DFT results

Compound & Space group & Case & experiment & Method & V/N [Å³/atom] \\
\hline
InGeTe$_{2}$ & R$\bar{3}$m, No. 166 & uniaxial strain ∥ [1$\bar{1}$00]: -1% & - & DFT (LDA) & 27.0 \\
MgScAu$_{2}$ & P4/mmm, No. 123 & - & - & PET-MAD-S 1.6 (machine-learned potential) & 18.8 \\
ordered WS$_{0.75}$Se$_{1.25}$ & P3m1, No. 156 & - & - & SCAN+rVV10 & 19.6 \\
InAl$_{2}$As$_{2}$P & Cm, No. 8 & - & - & DFT (PBEsol) & 23.6 \\
Sn$_{5}$Si$_{2}$C & Cmm2, No. 35 & - & - & HSEsol & 24.6 \\
Li$_{2}$CdSnSeSTe$_{2}$ & Cm, No. 8 & - & - & PET-MAD-S 1.6 (machine-learned potential) & 28.4 \\
AgI$_{3}$ & R$\bar{3}$m, No. 166 & - & - & DFT (LDA) & 35.9 \\
RbNaS & P4/nmm & - & volume = 27.78 Å³/atom (diffraction) & MS0 & 27.8 \\
GaAl$_{4}$PAs$_{4}$ & Imm2, No. 44 & at a pressure of 1.5 GPa & - & optB86b-vdW & 22.2 \\
CdPb$_{5}$Se$_{6}$ & C2/m, No. 12 & - & - & MACE-MPA-0 (machine-learned potential) & 29.1 \\
Y$_{2}$SeS$_{2}$ & C2/c, No. 15 & - & - & DFT (r2SCAN) & 27.2 \\
CaPdAgGa & R3m & - & - & r²SCAN+SOC & 20.9 \\
Zn$_{2}$Sn$_{2}$Sb$_{3}$P & C2, No. 5 & - & - & DFT (r2SCAN) & 29.0 \\
ZrSc$_{2}$Pt$_{3}$Pd$_{3}$In$_{3}$ & Imm2, No. 44 & +2% (100) biaxial strain & - & HISS & 17.9 \\
Ag$_{3}$TlBi$_{2}$O$_{6}$ & C2/m, No. 12 & - & - & DFT (PBEsol) & 17.4 \\
ZrTa2PdZn2 & I4mm & - & - & hybrid DFT (HSE06) & 17.0 \\